According to r²SCAN, BaTi$_{2}$O$_{5}$ (Pnma, #62) (-0.8% [010] uniaxial strain) has a theoretical bandgap of 3.3 eV. Experimentally, BaTi2O5 (C2) has an optical gap of 3.4 eV (roughly, at an unstated temperature, from the optical absorption edge, on a single crystal).
According to WC, K$_{2}$Se$_{5}$ (C2/m, #12) has a formation energy of -0.7 eV/atom.